DFT results

compound, space group, system, functional, remark, result, experimental value
Re2SSeTe2, P3m1, -, DFT-LDA, -, density of states within about 0.2 eV of the Fermi level 0.746 states/eV per atom, -
AuSn8Sb, #21, -1.5% biaxial strain in the (001) plane, GGA-PBE, -, "density of states within about 0.2 eV of the Fermi level 0.511 states/eV per atom; energy relative to the unstrained cell 2.485 meV/atom; mean in-plane stress, positive in tension -0.923 GPa", -
Mo3CrN4, #10, +3% biaxial strain in the (001) plane, GGA-PBEsol, doubtful, "density of states within about 0.2 eV of the Fermi level 0.549 states/eV per atom; energy relative to the unstrained cell 34.57 meV/atom; mean in-plane stress, positive in tension 18.83 GPa", -
SrRuO3, Imma, -, revPBE, -, density of states within about 0.2 eV of the Fermi level 0.382 states/eV per atom; spin polarisation near the Fermi level -54.15 %; largest spin moment on one atom 1.052 μB, "SrRuO3 (Pnma): ordered moment = 1.4 μB (for Ru, neutron powder diffraction)"
3R-TaS2, -, -, PBE+D3(BJ), -, "density of states within about 0.2 eV of the Fermi level 0.730 states/eV per atom; mean Fermi velocity 2.784 10⁵ m/s; Drude plasma energy (mean over directions) 3.047 eV; Drude plasma energy (in the basal plane) 3.704 eV; Drude plasma energy (along c) 0.653 eV; resistivity times mean free path, ρλ (mean over directions) 16.13 10⁻¹⁶ Ω m²", "TaS2 (P63/mmc): plasma energy = 2.98 eV (roughly, in the basal plane, from the integrated optical conductivity, on a single crystal), plasma energy = 2.98 eV (single crystal, in the basal plane, in-plane reflectivity)"
Nb6BC3, Amm2, -, BLYP, -, density of states within about 0.2 eV of the Fermi level 0.447 states/eV per atom, -
Cu2NCl, #5, -, GGA-PBEsol, -, density of states within about 0.2 eV of the Fermi level 0.437 states/eV per atom; mean Fermi velocity 3.683 10⁵ m/s, -
rock salt VC, #225, -1.6% biaxial strain in the (001) plane, GGA-PBEsol, -, "density of states within about 0.2 eV of the Fermi level 0.531 states/eV per atom; mean Fermi velocity 4.874 10⁵ m/s; energy relative to the unstrained cell 12.46 meV/atom; mean in-plane stress, positive in tension -13.62 GPa", -
Mo2FeB2, #127, -, GGA-PBEsol, -, density of states within about 0.2 eV of the Fermi level 0.538 states/eV per atom; spin polarisation near the Fermi level -33.45 %; largest spin moment on one atom 1.587 μB, -
SrFe2PbO6, #123, -, GGA-PBE, -, density of states within about 0.2 eV of the Fermi level 0.210 states/eV per atom; spin polarisation near the Fermi level -18.50 %; largest spin moment on one atom 2.821 μB, -
BiSe, #194, -, PBE+D3(BJ), -, density of states within about 0.2 eV of the Fermi level 0.506 states/eV per atom; mean Fermi velocity 7.962 10⁵ m/s; energy relative to the P-3m1 structure 157.5 meV/atom, -
HfCoGa5, #123, -, GGA-PBEsol, -, density of states within about 0.2 eV of the Fermi level 0.372 states/eV per atom, -
Ti3CN2, #71, "+2.4% biaxial strain in the (010) plane, other dimensions held", r²SCAN, -, "density of states within about 0.2 eV of the Fermi level 0.367 states/eV per atom; energy relative to the unstrained cell 22.18 meV/atom; mean in-plane stress, positive in tension 14.63 GPa", -
Sc2MnFeSi2, #115, on the lattice of La2MnFeSi2, GGA-PBEsol, -, density of states within about 0.2 eV of the Fermi level 1.084 states/eV per atom, -
CoZnO2, R-3m, started as R-3m, GGA-PBE, not the ground state; doubtful, density of states within about 0.2 eV of the Fermi level 0.729 states/eV per atom, -
Ga4AsBi3, #38, -, GGA-PBE, -, density of states within about 0.2 eV of the Fermi level 0.129 states/eV per atom, -
MnFe2, #69, -, GGA-PBEsol, -, density of states within about 0.2 eV of the Fermi level 1.193 states/eV per atom; mean Fermi velocity 3.037 10⁵ m/s; spin polarisation near the Fermi level 42.69 %; largest spin moment on one atom 2.037 μB, -
ZrTaTi2Si4, #47, at 8 GPa, optB86b-vdW, -, density of states within about 0.2 eV of the Fermi level 0.516 states/eV per atom, -
rock salt ZrC, #225, "+4.5% uniaxial strain along [001], other dimensions held", r²SCAN, -, density of states within about 0.2 eV of the Fermi level 0.136 states/eV per atom, -
LaYP2, P4/mmm, -, GGA-PBEsol, -, density of states within about 0.2 eV of the Fermi level 0.106 states/eV per atom, -
L10 PtZn, -, -, DFT-LDA, -, density of states within about 0.2 eV of the Fermi level 0.207 states/eV per atom; mean Fermi velocity 11.80 10⁵ m/s, -
RuNiGe2, #4, -, GGA-PBE, doubtful, density of states within about 0.2 eV of the Fermi level 0.207 states/eV per atom, -
AuTe2I, #51, -2.4% biaxial strain in the (001) plane, GGA-PBE, doubtful, density of states within about 0.2 eV of the Fermi level 0.133 states/eV per atom, -
ZrW2Mo, #10, at 10 GPa, GGA-PBE, -, density of states within about 0.2 eV of the Fermi level 0.726 states/eV per atom; mean Fermi velocity 5.286 10⁵ m/s, -
Cd3Mg, #166, -, LAK, -, density of states within about 0.2 eV of the Fermi level 0.347 states/eV per atom; mean Fermi velocity 11.14 10⁵ m/s, -
CaCuO2, #123, -, PBE+U, -, density of states within about 0.2 eV of the Fermi level 0.167 states/eV per atom; mean Fermi velocity 7.046 10⁵ m/s, -
Si2SeCTe5, #156, at 2 GPa, LDA (VWN), doubtful, density of states within about 0.2 eV of the Fermi level 0.164 states/eV per atom, -
α-SnO, #129, -1.6% biaxial strain in the (100) plane, PBE+D3(BJ), -, "density of states within about 0.2 eV of the Fermi level 0.043 states/eV per atom; energy relative to the unstrained cell 1.253 meV/atom; mean in-plane stress, positive in tension -0.556 GPa", -
PtSeTe, P3m1, -, LDA (VWN), -, density of states within about 0.2 eV of the Fermi level 0.337 states/eV per atom; mean Fermi velocity 5.506 10⁵ m/s, -
TaNbCN, #156, "+1% biaxial strain in the (0001) plane, other dimensions held", DFT-LDA, -, density of states within about 0.2 eV of the Fermi level 0.428 states/eV per atom; mean Fermi velocity 4.466 10⁵ m/s, -
CoNi2GeAl2, #99, +2.4% uniaxial strain along [110], WC, -, density of states within about 0.2 eV of the Fermi level 0.541 states/eV per atom; spin polarisation near the Fermi level -12.71 %; largest spin moment on one atom 0.626 μB, -
GeTe, #225, on the lattice of MnTe, WC+SOC, doubtful, density of states within about 0.2 eV of the Fermi level 0.168 states/eV per atom, -